Calculated properties

Task: estimate the HSE06 result for RhI3 (space group P-1).
Answer: theoretical minimum direct energy gap 1.42 eV
Experiment gives RhI3 (C2/m) an optical gap of 1.2 eV (powder).